wolframite nickel(II) tungstate; revPBE; theoretical band gap: 0.60 eV [measured: band gap = 3.0 eV (monoclinic wolframite, powder, 300 K, optical absorption)]
L10 NiFe (space group P4/mmm); DFT (LDA); net moment: 1.67 μB per atom [measured: Fe0.5Ni0.5 (alloy, Fm-3m): saturation moment per atom = 1.56 μB (single crystal, 300 K, disordered, volume magnetization)]